| formula | symmetry | system | functional | remark | result | expt. |
|---|---|---|---|---|---|---|
| AlC2 | P6/mmm | on the lattice of AlB2 | DFT (r2SCAN) | - | mean distance to the nearest neighbour 1.945 Å; mean distance from the C site to its 3 nearest neighbours 1.729 Å | - |
| V$_{2}$Fe | Fmmm, No. 69 | - | DFT (r2SCAN) | doubtful | net magnetic moment 0.3 μB per atom | - |
| BaPd$_{2}$Cu$_{3}$ | P6/mmm, No. 191 | on the lattice of BaNi2Cu3 | DFT (PBEsol) | - | resistivity at 300 K 10 μΩ cm | - |
| Al2SiSe | I-42d | - | DFT (r2SCAN) | - | mean electron effective mass 0.36 electron masses | - |
| Ba$_{2}$PSbO$_{6}$ | Fm$\bar{3}$m, No. 225 | - | DFT (PBEsol) | - | lowest optical phonon at the zone centre (negative if imaginary) -76.20 cm⁻¹; mean electronic relative permittivity 5.739; long-wavelength refractive index (mean over directions) 2.396; birefringence (extraordinary less ordinary index) 0.000 | - |
| TaTe4 | P4/mcc | +0.8% uniaxial strain along [001] | DFT (r2SCAN) | - | mean transverse strain -0.076 % | - |
| Ni$_{2}$CuIn | P4/mmm, No. 123 | on the lattice of Pd2CuIn | revTPSS | - | net magnetic moment 0.0 μB per atom | - |
| NaLi$_{2}$AgI$_{4}$ | I$\bar{4}$2m, No. 121 | -4.5% uniaxial strain along [110] | r2SCAN+D4 | - | energy relative to the unstrained cell 2.607 meV/atom; uniaxial stress, positive in tension -0.546 GPa | - |
| Ti2Ru3Al | P4/mmm | - | DFT (r2SCAN) | - | density of states within about 0.2 eV of the Fermi level 0.409 states/eV per atom; Drude plasma energy (mean over directions) 4.959 eV; Drude plasma energy (in the basal plane) 5.037 eV; Drude plasma energy (along c) 4.799 eV; resistivity times mean free path, ρλ (mean over directions) 12.46 10⁻¹⁶ Ω m²; resistivity times mean free path, ρλ (in the basal plane) 14.16 10⁻¹⁶ Ω m² | - |
| Au$_{3}$In | I4/mmm, No. 139 | - | hybrid DFT (HSE06) | without LO-TO splitting | highest zone-center phonon frequency 134 cm⁻¹ | - |
| Cu$_{2}$GaAl$_{2}$ | P$\bar{3}$m1, No. 164 | - | DFT (PBEsol) | - | formation energy -0.1 eV per atom | - |
| aluminum niobate | Cmmm, No. 65 | - | hybrid DFT (HSE06) | - | calculated band gap 2.9 eV | - |
| CrCo$_{5}$ | P4/mmm, No. 123 | - | DFT (r2SCAN) | - | volume 11 Å³ per atom | - |
| In$_{3}$Al$_{3}$NP$_{5}$ | P3m1, No. 156 | - | hybrid DFT (HSE06) | - | calculated smallest direct gap 0.298 eV | - |
| Ca$_{2}$ScS$_{3}$ | P$\bar{3}$m1, No. 164 | - | DFT (r2SCAN) | - | formation energy -2.3 eV per atom | - |
| nickel pyroarsenate | C2/m, No. 12 | at 15 GPa | hybrid DFT (HSE06) | - | largest spin moment on one atom 1.755 μB | - |
| CaAu3Ga2 | Cmmm | - | DFT (r2SCAN) | - | density of states within about 0.4 eV of the Fermi level 0.329 states/eV per atom; highest zone-centre vibration of the computed cell 228.8 cm⁻¹ | - |
| Cu3AlNi2O6 | C2/m | - | HSE03 | - | largest spin moment on one atom 0.945 μB; energy of mixing from CuNiO2 and CuAlO2 in the R-3m structure 0.205 meV/atom | - |
| RbLiWO$_{4}$ | I$\bar{4}$, No. 82 | - | DFT (PBEsol) | - | mean electron effective mass 0.69 electron masses | - |
| ScInN$_{2}$ | P4/nmm, No. 129 | - | MACE-MPA-0+D3(BJ) (machine-learned potential) | - | shear modulus (Hill average) 111.5 GPa; Young's modulus (Hill average) 277.4 GPa; elastic constant C11 349.9 GPa; elastic constant C12 81.57 GPa; elastic constant C13 117.0 GPa; elastic constant C33 297.0 GPa | - |
| Si$_{5}$CGe$_{4}$ | I$\bar{4}$m2, No. 119 | +2.4% shear strain between [110] and [001] | DFT (PBEsol) | - | density of states within about 0.2 eV of the Fermi level 0.088 states/eV per atom; energy relative to the unstrained cell 2.474 meV/atom; shear stress 1.773 GPa | - |
| Mo2PtRh | Pmm2 | - | BEEF-vdW | - | density of states within about 0.2 eV of the Fermi level 0.634 states/eV per atom; mean Fermi velocity 4.895 10⁵ m/s | - |
| Co$_{4}$Al$_{3}$Ge | Pmmm, No. 47 | - | DFT (r2SCAN) | - | net magnetic moment 0.2 μB per atom | - |
| ScVN$_{2}$ | R$\bar{3}$m, No. 166 | on the lattice of ScTiN2 | DFT (r2SCAN) | - | density of states within about 0.2 eV of the Fermi level 0.495 states/eV per atom; mean Fermi velocity 3.212 10⁵ m/s; Drude plasma energy (mean over directions) 3.887 eV; Drude plasma energy (in the basal plane) 4.290 eV; Drude plasma energy (along c) 2.920 eV; resistivity times mean free path, ρλ (mean over directions) 12.01 10⁻¹⁶ Ω m² | - |
| YAuSTe | R$\bar{3}$m, No. 166 | - | PET-OMAD-S (machine-learned potential) | - | volume 25 Å³ per atom | - |
| α-PbO2-type germanium dioxide | - | +4.5% shear strain between [010] and [100] | r2SCAN+D3(BJ)-ATM | - | lowest optical phonon at the zone centre (negative if imaginary) 195.8 cm⁻¹; mean electronic relative permittivity 4.094; long-wavelength refractive index (mean over directions) 2.023 | unstrained GeO2 (P42/mnm): electronic permittivity 4.4 (along c); unstrained GeO2 (hexagonal, P3121): refractive index 1.71 |
| YSc$_{2}$AlN$_{4}$ | Pmmm, No. 47 | - | TASK | - | calculated smallest direct gap 1.177 eV | - |
| LaFe2Si2 | I4/mmm | - | hybrid DFT (HSE06) | without LO-TO splitting | highest zone-center phonon frequency 443 cm⁻¹ | - |
| TaNbNi2 | P4/mmm | - | MS0 | - | formation energy -0.1 eV per atom | - |
| MgRuTe | F$\bar{4}$3m, No. 216 | - | DFT (PBEsol) | - | volume 20 Å³ per atom | - |
| Ga$_{2}$AlBSb$_{4}$ | P3m1, No. 156 | +1% biaxial strain in the (0001) plane | DFT (PBEsol) | - | volume 26 Å³ per atom | - |
| TiCoAuGa | I$\bar{4}$m2, No. 119 | at 4 GPa | LAK | - | density of states within about 0.2 eV of the Fermi level 0.351 states/eV per atom; mean Fermi velocity 2.641 10⁵ m/s; spin polarisation near the Fermi level -19.62 %; largest spin moment on one atom 1.665 μB | - |